DFT results

Task: estimate the revTPSS result for rhombohedral bismuth ferrite (R3m).
Answer: reciprocal of the direction-averaged inverse hole effective mass 1.124 m_e and maximum atom-resolved spin moment 3.767 μ_B
Measurements on BiFeO3 (R3c) find an ordered moment of 3.8 μB (for Fe, approximate).

Q: What does LDA give for monoclinic NbTaAl6 (C2/m)?
A: The volume per atom is 15 Å³ per atom.

Task: estimate the GGA-PBE result for a sheet of SnBiSbTe4 (+2% biaxial strain in its plane).
Answer: conduction band minimum below the vacuum level 4.5 eV

Q: What does GGA-PBE give for CsCl-type BeCo?
A: The volume per atom is 9 Å³ per atom.
Measurements on BeCo (Pm-3m) find a volume of 8.85 Å³/atom (diffraction).

Task: estimate the GGA-PBE result for cubic Pd2AuAg (Fm-3m) (on the lattice of Pd2AuIn).
Answer: computed band gap 0.0 eV

Task: estimate the LDA+U result for cubic calcium manganite (Pm-3m) (at 2.5 GPa).
Answer: magnetization M 0.0 μB/atom

Q: What does PBE0 give for rhombohedral LaAuO2 (R-3m) (at 10 GPa)?
A: The computed band gap is 4.4 eV.

Task: estimate the PET-MAD-S 1.6 (machine-learned potential) result for monoclinic SiZr5N6 (C2/m).
Answer: volume per atom 11 Å³ per atom

Task: estimate the PBE+D3(BJ) result for tetragonal SnPbGe2 (P-4m2) (+1.5% uniaxial strain along [100], other dimensions held).
Answer: near-Fermi-level density of states (DOS, window half-width ≈ 0.2 eV) 0.139 states/eV per atom

Q: What does GGA-PBE give for monoclinic Si2GeSn (Pm)?
A: The volume per atom is 25 Å³ per atom.

Q: What does r²SCAN give for tetragonal Sc2Ba2CuO6 (I4/mmm)?
A: The near-Fermi-level density of states (DOS, window half-width ≈ 0.4 eV) is 0.104 states/eV per atom.

Task: estimate the r²SCAN result for cubic Ti3AlSi (Pm-3m).
Answer: near-Fermi-level density of states (DOS, window half-width ≈ 0.2 eV) 0.781 states/eV per atom

Task: estimate the GW (G0W0 from PBE) result for cubic K3Sb (Fm-3m).
Answer: computed band gap 1.6 eV
Measurements on it find a band gap of 1.4 eV (cubic, p-type).

Q: What does vdW-DF-cx give for trigonal platinum ditelluride (P-3m1)?
A: The volume per atom is 25 Å³ per atom.
In the lab, it shows a volume of 24.43 Å³/atom (diffraction).

Task: estimate the HSE03 result for monoclinic Bi2RuFeO6 (C2/m) (at 1.5 GPa).
Answer: maximum atom-resolved spin moment 4.189 μ_B

Task: estimate the vdW-DF-C09 result for LiAsBr4 (R-3m).
Answer: heat of formation -1.0 eV atom⁻¹

Q: What does GGA-PBE give for tetragonal tungsten disilicide (I4/mmm) (remark: without LO-TO splitting)?
A: The highest phonon wavenumber at q = 0 (without LO–TO splitting) is 436 1/cm.
In the lab, WSi2 (I4/mmm) shows a highest zone-centre phonon of 450 cm⁻¹ (film, Raman scattering).

Q: What does PET-OMAD-S+D3(BJ) (machine-learned potential) give for a two-dimensional (2D) nanosheet of Ga3Te2Se (+4.5% biaxial strain in its plane)?
A: The E(ε) − E(0) is 24.50 meV atom⁻¹ and the mean normal membrane stress (tension positive) is 2.143 N/m.

Q: What does WC give for KNbO3 (P4mm) (-2.25% uniaxial strain along [110]) (remark: doubtful)?
A: The reciprocal of the direction-averaged inverse hole effective mass is 1.436 m_e.

Task: estimate the GGA-PBEsol result for Ga5AlN5P (P3m1) (+1.5% shear strain between [1-100] and [11-20]).
Answer: near-Fermi-level density of states (DOS, window half-width ≈ 0.4 eV) 0.051 states/eV per atom, E(ε) − E(0) 0.802 meV atom⁻¹ and shearing stress 1.380 GPa

Q: What does GGA-PBE give for hcp rubidium (P6_3/mmc)?
A: The density is 1.556 g/cm³, the mean nearest-neighbor separation is 5.015 Å, the unit cell dimension a is 5.015 Å, the cell parameter along the c axis is 8.373 Å and the mean distance between the rubidium site and the 12 closest atoms is 5.053 Å.
As measured, Rb (Im-3m) has a density of 1.53 g/cm³ (at STP).

Q: What does GGA-PBEsol give for a two-dimensional (2D) nanosheet of Mo3SSe3Te2?
A: The computed smallest direct gap is 1.432 eV.

Task: estimate the HSE result for a sheet of ZrSnS2Se2 (+1.5% biaxial strain in its plane) (remark: doubtful).
Answer: conduction band minimum below the vacuum level 6.0 eV

Q: What does PET-OMAD-S (machine-learned potential) give for Pb2ZnS2Se (P3m1)?
A: The elastic stiffness coefficient c44 is 29.84 GPa.

Q: What does MACE-MPA-0 (machine-learned potential) give for tetragonal YPbPO (P4/mmm)?
A: The elastic stiffness coefficient c44 is 24.27 GPa, the Poisson's ratio ν_H in the Hill approximation is 0.323, the longitudinal acoustic velocity (polycrystalline average) is 4.596 km s⁻¹, the isotropic aggregate V_S is 2.352 km s⁻¹ and the Debye temperature Θ_D from the average sound velocity is 287.0 K.

Task: estimate the PET-OMat-S (machine-learned potential) result for tetragonal AgCu2AuSn2 (I4mm) (at 4.5 GPa).
Answer: volume per atom 18 Å³ per atom

Q: What does HSE06@PBE give for orthorhombic Pb2SbTaO6 (Amm2)?
A: The computed smallest direct gap is 1.581 eV.

Task: estimate the PET-OMat-S (machine-learned potential) result for monoclinic Pt3Ni3Ge2Si (Pm) (-3% biaxial strain in the (001) plane).
Answer: E(ε) − E(0) 14.65 meV atom⁻¹ and ⟨σ_∥⟩ (tension positive) -6.026 GPa

Q: What does vdW-DF-cx give for rhombohedral InGaBi2 (R-3m)?
A: The near-Fermi-level density of states (DOS, window half-width ≈ 0.2 eV) is 0.615 states/eV per atom and the mean Fermi velocity ⟨v_F⟩ is 9.480 10⁵ m/s.

Task: estimate the r²SCAN result for tetragonal MgZnO2 (P4/mmm).
Answer: density 5.301 g/cm³ and mean nearest-neighbor separation 2.118 Å

Task: estimate the GGA-PBE result for monoclinic GaAlSb2 (C2/m).
Answer: unit cell dimension a 7.658 Å, lattice constant b 3.260 Å, cell parameter along the c axis 7.716 Å, density 5.916 g/cm³, mean nearest-neighbor separation 2.860 Å and conventional unit-cell parameter β 97.50 °

Q: What does rev-vdW-DF2 give for tetragonal CrB (I41/amd)?
A: The heat of formation is -0.5 eV atom⁻¹.
When CrB (Cmcm) is measured, the formation enthalpy is -75.3 kJ/mol (298.15 K).